Calculated properties

PtSn2S5Se [P3m1, no. 156] by DFT-HSE06 -> calculated lowest direct bandgap 2.014 eV
Pb2ZrTiO6 [Fm-3m], at 7.5 GPa by DFT (LDA) -> calculated lowest direct bandgap 2.387 eV
AlGa2InO6 [R3, no. 146] by PW91 -> calculated lowest direct bandgap 2.490 eV
AlGa3B4N4P4 [P-6m2] by HSE06@PBE -> calculated lowest direct bandgap 0.825 eV
Ga3AlN4 [Pm] by DFT-r2SCAN -> calculated lowest direct bandgap 2.881 eV [experiment: Ga3AlN4 (alloy, P63mc): band gap = 3.95 eV (film, 106 nm, 300 K, spectroscopic ellipsometry)]
SnPb4S3Te2 [I4mm, no. 107] by DFT (LDA) (remark: doubtful: the gap is so narrow that the bands may be crossed or inverted) -> calculated lowest direct bandgap 0.083 eV
rock-salt LiF, under 10 GPa by rSCAN -> calculated lowest direct bandgap 11.70 eV [experiment: LiF (NaCl structure, Fm-3m) at ambient pressure: band gap = 13.6 eV]
NbNaN2 [R-3m, no. 166] by HSE06@PBE -> calculated lowest direct bandgap 2.607 eV